formula, space group, case, theory, remark, result, measured
PtPd₄CoSi₃, "Pm, #6", +2.25% [001]/[010] shear strain, DFT (PBEsol), -, mean nearest-neighbor separation 2.411 Å; shortest center-to-vertex distance in the Pt coordination polyhedron 2.537 Å; longest center-to-vertex distance in the Pt coordination polyhedron 2.858 Å, -
PbHgS₂, "P3m1, #156", -, DFT-LDA, -, formation energy per atom -0.31 eV/atom, -
NbV3O8, P2/m, -, DFT (PBE), -, electronic density of states near the Fermi level (within about 0.4 eV) 0.478 states/eV per atom; near-E_F spin polarization 92.20 %, -
Sr₂AlTaO₆, "P4/mmm, #123", +1.2% [001]/[100] shear strain, DFT (PBE), -, energy relative to the unstrained structure 0.610 meV atom⁻¹; shear stress σ_s 1.310 GPa, -
ordered Sn₀.₁₂₅Si₀.₈₇₅, "P4̄m2, #115", cell parameters taken from GeSi₇, HSE06 hybrid DFT, "doubtful: the step to a band edge, which was taken from another method's bands, may not hold here", theoretical min. direct gap 0.854 eV, -
Li₆CTe, "P6̄m2, #187", -, r2SCAN meta-GGA, doubtful, cell parameter along the c axis 7.735 Å; mean distance d_avg of the 11 nearest atoms from the Te site 2.852 Å, -
GaAl₃P₂Sb₂, "P4̄m2, #115", under biaxial strain of +1% in the (001) plane, r2SCAN+D3(BJ), -, CBM effective mass 0.41 m0, -
RhCu, "Pm3̄m, #221", -, DFT (PBE), -, volumetric mass density 10.46 g/cc; mean nearest-neighbor separation 2.579 Å; lattice constant a 2.978 Å; shortest interatomic distance involving Rh 2.579 Å, -
ordered WS₀.₂₅Se₁.₇₅, "P3m1, #156", under biaxial strain of +0.8% in the (0001) plane, DFT-LDA, -, theoretical band gap 0.71 eV, -
InGaPAs, Pmn21, -1% biaxial strain in the (001) plane, PET-MAD-S 1.6+D3(BJ) (machine-learned potential), -, energy relative to the unstrained structure 1.432 meV atom⁻¹; mean biaxial stress (tension positive) -0.975 GPa, -
NiAuIn, P3m1, -, DFT-LDA, -, cell volume per atom 15.4 Å³ per atom, -
CoB, Pnma, +0.8% biaxial strain in the (001) plane, DFT-LDA, -, cell volume per atom 7.4 Å³ per atom, unstrained CoB (Pnma): volume 7.86 Å³/atom (diffraction)